Computed values

HSE06 ΔSCF predicts that an N atom (bonded to 4 Ga at 1.92 to 1.96 Å; 1.6 Å into the GaN from the interface at the Ga face (0001) of GaN) in a stack of HfO2/GaN(0001) stack (remark: atoms' shifts narrowly missed their lab check; one small model of the interface) has a N 1s BE shift (reference: mean peak position inside the GaN) of 0.09 eV. HSE06 (relaxed in HSE06) predicts that O-vacancy defect in an a-In-Zn-O film composition of In:Zn = 1:5 (atomic) (averaged over sites) (remark: a learned potential made the glass; not checked against measurements) has a lowest single-hop migration barrier of the vacancy in charge state +2 of 0.64 eV. r2SCAN-D4//PBE0-D3(BJ) gives the gas-phase reaction [Be(OiPr)2]2 → 2 Be(OiPr)2 (remark: not checked against measurements) a Δ_dissH(298 K) of 244.6 kJ/mol. HSE06 (partly with r2SCAN force constants) + T-matrix and Boltzmann transport gives N on the O site (N_O) in α-gallium(III) oxide (defects of charge -1 at 1×10²⁰ cm⁻³, no scattering by free electrons or holes, mean over crystal directions) (remark: the same calculation in r2SCAN missed its lab check on dopants that give free carriers; the defect's scattering is probably a little low) a lattice thermal conductivity (T = 300 K, boundary mean free path Λ_b = 20 nm) of 5.56 W/(m K), a lattice thermal conductivity (T = 300 K, boundary mean free path Λ_b = 100 nm) of 8.45 W/(m K) and a lattice thermal conductivity (T = 300 K, boundary mean free path Λ_b = 1000 nm) of 12.2 W/(m K). LDA on r2SCAN+rVV10 geometries predicts that the 180° domain wall on (010) in polar orthorhombic (Pca21) ZrO2 (with the tetragonal pattern kept and the polar layers shifted by half a cell, strained across the polar axis by 0% along a and +3% along b) (remark: not checked against measurements) has a domain-wall energy of 244.9 mJ/m² and an E_b for whole-wall migration by one step, oxygen staying within its cation tetrahedron of 46.5 mJ/m². r2SCAN+rVV10 gives one Li atom on free-standing monolayer h-BN with a divacancy (where it lands) (remark: this method missed its lab check) a magnitude of z relative to the sheet midplane of 1.12 Å. r2SCAN+rVV10 + SOC gives Ir on Pt's site beside a vacancy of S in free-standing monolayer 1T-PtS2 (remark: such values missed their lab check) a (−/2−) level relative to the valence band maximum of 2.79 eV, a (−/2−) level's depth below the conduction band minimum of -0.77 eV and a charge-state transition energy E(-1/-2) on the absolute vacuum scale of -3.81 eV. r2SCAN+rVV10 predicts that the reaction O-H* + Hf(MeCp)2Me2 → O-Hf(MeCp)2Me* + CH4 (Hf(MeCp)2Me2 = dimethylbis(methylcyclopentadienyl)hafnium) at a full inhibitor layer of acetic acid (bound by AcOH + OH* → C2H3O2* + H2O; 3.4 per nm²), less one molecule per cell, on amorphous SiO2 with 4.1 OH per nm² (1.45 nm² cell) (remark: not checked against measurements; one patch of a glass that a learned potential made; the separated products may be too high; the slab has a lower form) has an overall energy change of reaction from isolated reactants to isolated products of -2.13 eV. rev-vdW-DF2 gives AlHCl2 on Al-terminated RuAl(100) a closest Al(ads)–Ru(surf) contact of 2.49 Å, a shortest aluminum-aluminum bond from adsorbate to surface of 2.52 Å, a closest Cl(ads)–Al(surf) contact of 2.62 Å, a closest H(ads)–Al(surf) contact of 1.78 Å, an adsorbate Al–Cl bond length of 2.22 Å and an adsorbate Al–H bond length of 1.73 Å. PBE0-D3(BJ)//ωB97X-D3(BJ) gives the gas-phase dissociative ionization e⁻ + GeMe2(OMe)2 → GeMe(OMe)2⁺ + CH3 + 2 e⁻ (remark: not checked against measurements) a minimum energy thermochemically required for the reaction at 0 K of 9.95 eV. RPBE//r2SCAN+rVV10 gives the etch step (*Si)2GeF2 + HF(g) → (*Si)GeF3 + *SiH (HF breaking the Ge-Si back bond; once the site has reacted with 1 F2) on Si0.5Ge0.5(100)(2×1) with one F per dimer atom (initial bond lengths at one Ge site: Ge–F 1.72 and 1.77 Å, Ge–Si 2.39 and 2.40 Å, cell area 1.22 nm²) (remark: not checked against measurements; one random arrangement of the alloy) an adsorption energy E_ads prior to reaction, with negative values for exothermic adsorption of -0.03 eV and a reaction energy from the separated reactants to the product of 0.15 eV. r2SCAN meta-GGA gives the vacancy–N complex (Va_O–N_O) in zircon-type hafnium silicate (charge state +1) a Si Bader charge (one atom, 4.6 Å from the defect center) of 3.18 e, an O Bader charge (one atom, 5.4 Å from the defect center) of -1.45 e and an O Bader charge (one atom, 5.7 Å from the defect center) of -1.50 e. binary-encounter-Bethe (BEB) theory on Hartree-Fock orbitals with an ωB97M-V threshold predicts that gaseous BH2(CF3) (name: (trifluoromethyl)borane) (remark: not checked against measurements) has a total EI cross section (15 eV) of 0.123 Å², a total EI cross section (20 eV) of 0.831 Å², a total EI cross section (30 eV) of 2.86 Å², a total EI cross section (50 eV) of 5.16 Å², a total EI cross section (70 eV) of 6.10 Å² and a total EI cross section (100 eV) of 6.49 Å². DFT-LDA predicts that t-ZrO2:Mg (P42/nmc) with 3.12% Mg on the cation sublattice and 1.56% charge-compensating V_O on the O sublattice (epitaxial constraint: polar phase (111), biaxial strain -2%, orientation of lowest energy for this phase, 1 SQS, Zr31MgO63) (remark: not checked against measurements) has a mean optical dielectric constant of 5.51. transition-state theory on rev-vdW-DF2//r2SCAN+rVV10 gives the reaction CHO2* + H2O → HCOOH + OH* at a full inhibitor layer of HCOOH (bound by HCOOH + NH2* → CHO2* + NH3; 4.3 per nm²) on NH2/NH-terminated amorphous Si3N4 (4.3 NH2/nm², 4.3 NH/nm²) (surface cell area 1.16 nm², p = 10 Pa) (remark: r2SCAN+rVV10 missed its lab check on layers' densities and losses; its edge-sharing tetrahedra may be unusually reactive; one patch of a glass that a learned potential made; the slab has a lower form) an Arrhenius activation energy referenced to the adsorbed state at 250 °C of 0.63 eV, a log10 of the forward rate constant from the adsorbed state (s⁻¹) at 250 °C of 4.9, a log10 of the backward rate constant (s⁻¹) at 250 °C of 8.8 and a base-10 logarithm of the reactive sticking coefficient, 250 °C of -7.4. ωB97M-V//PBE0-D3(BJ) predicts that gaseous V(SiMe3)Cl3 has a spin multiplicity of the lowest-energy spin state of 2. HSE06+rVV10 on r2SCAN+rVV10 geometries predicts that one nickel atom on an unsupported, defect-free monolayer of 1T-HfSe2 (adsorption site, 48-atom periodic sheet) has a highest occupied molecular orbital (HOMO) energy with respect to the vacuum on the atom's side of the sheet of -5.93 eV and a LUMO energy relative to the vacuum level on the atom's side of -4.84 eV. harmonic transition-state theory on RPBE//rev-vdW-DF2 gives the reaction CH3C(CH2)CH2* → tmm* + H* on Mo/N-terminated β-Mo2N(001) (tmm: trimethylenemethane) (remark: the program warned about an electronic state) a common logarithm of the rate constant of the back reaction in s⁻¹ per site, at 300 °C and unit coverages of 5.5. RPBE + transition-state theory with r2SCAN vibrations gives Al3Ni (space group Pnma) (0.2 at.% excess Al) (remark: the same calculation in r2SCAN missed its lab check on diffusion in compounds; leaves out a mechanism that could be faster; a lower path may exist) a local Arrhenius slope at 300 °C, as an activation energy, of the net-transport (not tracer) diffusivity of Ni in the a direction of 2.37 eV, a log₁₀ of the a-axis Ni diffusivity for net mass transport (not the tracer diffusivity) in cm²/s at 100 °C of -33.9, a log₁₀ of the a-axis Ni diffusivity for net mass transport (not the tracer diffusivity) in cm²/s at 300 °C of -22.8 and a log₁₀ of the a-axis Ni diffusivity for net mass transport (not the tracer diffusivity) in cm²/s at 400 °C of -19.7. r2SCAN+rVV10 predicts that B-doped zinc-blende Ga0.75Sc0.25N (12.5% of cations replaced) (zero pressure, one Ga30Sc12B6N48 SQS) has a Ga effective coordination number of 4.0, a d_mean(Ga), bond length of 1.953 Å, a Sc effective coordination number of 3.9, a d_mean(Sc), bond length of 2.069 Å, a B effective coordination number of 3.2 and a d_mean(B), bond length of 1.549 Å. DD-PBE0 + transition-state theory with r2SCAN prefactors predicts that V_O defect in amorphous In-Ga-Zn oxide, In/Ga/Zn = 1/2/1 (structure 7, 171 atoms per cell) (remark: a learned potential made the glass; not checked against measurements) has an activation energy of diffusion for the defect in the +2 charge state, 100–400 °C of 1.84 eV and a log10 of the Arrhenius prefactor of the diffusivity in cm²/s for charge +2 between 100 and 400 °C of -1.4. r2SCAN+rVV10 on rescaled PBEsol geometries gives nickel monoaluminide (201) (space group Pm-3m, #221) (unreconstructed stepped surface with Al-terminated (100) terraces, edge termination ranked second in stability by PBEsol at midpoint chemical potentials, minimum coordination number 6 (on Al), Al-enriched by 0.5 atoms per period vs. bulk and terraces) (remark: not checked against measurements) an electron work function of 4.54 eV. In the lab, NiAl (CsCl structure (B2), Pm-3m) shows a work function of 4.81 eV ((110) face, photoemission low-energy cutoff). r2SCAN+rVV10 gives the reaction HfCp(NMe2)3 → C11H22HfN3* + H* (by C-H scission; HfCp(NMe2)3 = (cyclopentadienyl)tris(dimethylamido)hafnium) at a full inhibitor layer of HCOOH (bound by HCOOH → CHO2* + ½ H2; 7.4 per nm²) on bare (110) face of tungsten (cell footprint 1.48 nm²) (remark: not checked against measurements; the inhibitors move aside, over an unknown barrier) an apparent barrier (transition state vs. separated reactants) of 0.36 eV, an E_TS − E_IS, with the adsorbed state as initial state (IS) of 1.29 eV, a change in transition-state energy due to the inhibitor (inhibited − uninhibited, most favorable site on each) of 3.57 eV and a ΔE, separated reactants → adsorbed products of -0.25 eV. HSE06 hybrid DFT gives the N–Al complex (N_O–Al_Ga) in IGZO (space group P2/m, #10) (Ga and Zn ordered in rows, charge +2, spin 1/2, on the O site with 2 Ga and 2 Zn at a mean 1.99 Å, about Cs symmetry, nucleus: Al with 4 O at 1.76 to 2.04 Å and 1 N at 1.85 Å, part of the defect, 1.85 Å from the atom with the most spin) (remark: the sign means little, as η is near 1) a ²⁷Al C_Q of 6.80 MHz and an EFG asymmetry (V_xx − V_yy)/V_zz of 0.97. RPBE on rescaled rev-vdW-DF2 geometries gives a single substitutional Ta impurity in the surface plane of Mo(110) (remark: the same calculation in rev-vdW-DF2 missed its lab check on pure metals; run without spin, though it may be magnetic) a formation energy of substitutional Ta on the Mo site (referenced to the elemental solids) of -0.50 eV and a solute segregation energy (zero at the corresponding site 4.4 Å deep, negative where this site is more stable) of 0.03 eV. detailed balance with unit sticking on optB88-vdW//rev-vdW-DF2 predicts that Hhfac adsorbed on Ir(211) (Hhfac: hexafluoroacetylacetone (enol)) (remark: the same calculation in rev-vdW-DF2 missed its lab check on binding energies) has a log10 of the desorption rate constant in s⁻¹ at 200 °C of -6.5, a log10 of the desorption rate constant in s⁻¹ at 300 °C of -2.1 and a log10 of the desorption rate constant in s⁻¹ at 400 °C of 1.0. HSE06-D3(BJ)//r2SCAN+rVV10 predicts that the reaction As2(g) → As2* (adsorption of a growth species) on bare GaP (001) slab with a mixed-dimer 2×4 reconstruction (cell cross-section 2.36 nm² parallel to the surface) (remark: not checked against measurements; a bond of the slab itself opens) has an adsorption energy E_ads (negative if bound) of -4.20 eV. r2SCAN meta-GGA gives interstitial oxygen at a coherent (111) twin boundary in rhodium metal (space group Fm-3m, #225) (remark: not checked against measurements) a defect–fault interaction energy at the energetically preferred fault site, negative if attractive of -0.001 eV. ωB97M-V//ωB97X-D3(BJ) gives the gas-phase dissociative electron attachment e⁻ + Ir(Me-amd) → Ir + Me-amd⁻ (Me-amd: N,N'-dimethylacetamidinato) (remark: not checked against measurements; includes a large, rough spin-orbit shift) a minimum energy thermochemically required for the reaction at 0 K of 1.24 eV. r2SCAN+rVV10 with HSE06 band edges gives B on the In site (B_In) in zincblende indium arsenide (μ_i = μ_i(pure element) for every species) (remark: not checked against measurements) a formation energy with the Fermi level at midgap of 2.13 eV and a most stable charge state with the Fermi level at midgap of 0.00 e. r2SCAN meta-GGA predicts that an O atom (bonded to 2 Ga and 1 Zn; 3.40 Å from the defect) at an O vacancy (charge 0; the missing O was bonded to 1 Ga and 2 Zn; nearest metals Ga at 1.5 Å, Zn at 1.6 Å, Zn at 2.0 Å, Ga at 3.1 Å and Zn at 3.6 Å) in amorphous Ga-Zn oxide (Ga:Zn = 1:2) (remark: such values missed their lab check; a learned potential made the glass; the sign means little, as η is near 1) has a ¹⁷O C_Q of 3.48 MHz and an electric-field-gradient (EFG) asymmetry η of 0.93. B3LYP-D4/C-PCM with no outer waters gives [AlF(H2O)5]²⁺(aq) (singlet octahedral complex) a d(Al–F) of 1.724 Å, a shortest aluminum–water bond length of 1.917 Å and a maximum Al–O distance to coordinated water of 1.944 Å.